Calculated properties

[r2SCAN] YInO3 (space group P63/mmc): lattice parameter a = 3.642 angstrom, cell parameter along the c axis = 12.35 angstrom, calculated density = 5.893 g cm⁻³, average nearest-neighbour interatomic distance = 2.150 angstrom, mean Y–neighbor distance (6 nearest neighbors) = 2.317 angstrom
[HSE06] ordered Mg0.75Zn0.25Se0.5S0.5 (space group Cmm2), 1 + 1 superlattice: median of the energy distribution of optical transitions = 7.628 eV
[LDA (VWN)] ReWTe4 (space group P-6m2), 1 + 1 superlattice: magnetic moment per atom = 0.0 μ_B/atom
[WC] LaYMgAl (space group P4mm): near-Fermi-level density of states (DOS, window half-width ≈ 0.4 eV) = 0.816 states/eV per atom
[PBEsol] VMn2 (space group I4/mmm): near-Fermi-level density of states (DOS, window half-width ≈ 0.4 eV) = 1.268 states/eV per atom
[HSE06] Hf3Sn (space group Pm-3n): E_f = -0.2 eV atom⁻¹
[SevenNet-0 (machine-learned potential)] EuAuAs (space group P63/mmc): cell volume per atom = 24 Å³ per atom
[LDA] MnSeTe, nanosheet, two layers, parallel, Se over Mn: magnetic moment per atom = 0.9 μ_B/atom
[PBEsol] SrMg2AsP (space group Cmmm), 1 + 1 superlattice: cell volume per atom = 23 Å³ per atom
[HSEsol] YbPt2As2 (space group Fmmm): calculated bandgap energy = 0.0 eV
[PBEsol] IrPb2 (space group Fm-3m): optical reflectivity at a wavelength of 589 nm = 70.78 %, real part of the complex refractive index at 589 nm = 2.435, extinction coefficient κ (λ = 589 nm) = 4.640, real part of the complex refractive index at 193 nm = 1.172, extinction coefficient κ (λ = 193 nm) = 2.149
[OFR2] MnPtNi6 (space group P4/mmm), 2 + 2 superlattice (remark: doubtful: it includes the strain energy of another functional's geometry): E_f = -0.1 eV atom⁻¹
[PBEsol] Ag2Au (space group P-3m1): E_f = 0.0 eV atom⁻¹
[LDA] ordered Mg0.75Zn0.25Se0.5Te0.5 (space group Pmm2) (remark: doubtful: it includes the strain energy of another functional's geometry): E_f = -0.9 eV atom⁻¹
[HSE06] ordered Hf0.5Zr0.5NiSiGe (space group Pmm2), 1 + 1 superlattice: E_f = -0.6 eV atom⁻¹
[r2SCAN] Nb2Mo2C3 (space group R3m), 4 + 4 superlattice: calculated density = 8.222 g cm⁻³, average nearest-neighbour interatomic distance = 2.157 angstrom, lattice parameter a = 3.124 angstrom, cell parameter along the c axis = 59.32 angstrom, mean Mo–neighbor distance (3 nearest neighbors) = 2.132 angstrom, mean Nb–neighbor distance (3 nearest neighbors) = 2.188 angstrom
[LDA] barium carbide (BaC2) (space group C2/m): calculated bandgap energy = 1.9 eV
[PBEsol] TaNbPd (space group P4/mbm), 1 + 1 superlattice (remark: doubtful): extinction coefficient κ (λ = 589 nm) = 4.010
[r2SCAN] beta-CuCNS (space group P63mc): hole eff. mass (directional harmonic avg.) = 0.790 m_0
[WC] NbCo4Cu (space group F-43m): near-Fermi-level density of states (DOS, window half-width ≈ 0.4 eV) = 1.270 states/eV per atom, spin polarization around the Fermi energy = -44.71 %, highest spin moment of any atom = 0.732 Bohr magnetons
[HSE06] ordered Cs0.5K0.5BaSb (space group P-3m1), 1 + 1 superlattice: E_f = -0.9 eV atom⁻¹
[r2SCAN] Cu3Au-type Pt3Pb: cell volume per atom = 17 Å³ per atom [expt.: volume = 16.71 Å³/atom (diffraction)]
[r2SCAN] AgAl (space group P21/m): E_f = 0.0 eV atom⁻¹
[SevenNet-0 (machine-learned potential)] PtGe2 (space group Pnnm): cell volume per atom = 18 Å³ per atom [expt.: volume = 17.39 Å³/atom (diffraction)]
[HSE06] Ir3PtNi2 (space group P3m1) (remark: doubtful: it includes the strain energy of another functional's geometry): E_f = 0.0 eV atom⁻¹
[MACE-MPA-0 (machine-learned potential)] ordered NbCo2Al0.5Ga0.5 (space group P4/nmm), 2 + 2 superlattice: modulus of rigidity (Hill average) = 61.09 GPa, polycrystalline Young's modulus (Hill) = 167.0 GPa, Hill-averaged Poisson ratio = 0.367, polycrystalline P-wave velocity = 5.937 km/s, speed of sound (shear waves, polycrystal) = 2.721 km/s, elastic-constant Debye temperature T_D = 387.9 K
[r2SCAN] MnZnMo2O8 (space group P-1), 2 + 2 superlattice: mean Mn–neighbor distance (6 nearest neighbors) = 2.124 angstrom
[r2SCAN] MoP (space group Pnma): cell volume per atom = 15 Å³ per atom [expt.: MoP (P-6m2): volume = 14.35 Å³/atom (diffraction)]
[vdW-DF2] NbVRu3Ge2 (space group R3m), 1 + 1 superlattice (remark: doubtful: it includes the strain energy of another functional's geometry): E_f = -0.1 eV atom⁻¹
[HSE06] Cu3Sn (space group I4/mmm): calculated bandgap energy = 0.0 eV [expt.: Cu3Sn (phase not stated): band gap = 0 eV (a metal, no gap)]
[r²SCAN+SOC] Sc4CuAuZnAl (space group P3m1), 3 + 3 superlattice: calculated bandgap energy = 0.0 eV
[PET-OMat-S (machine-learned potential)] CoNiCuSn (space group Pm), 2 + 2 superlattice: B_0 = 145 GPa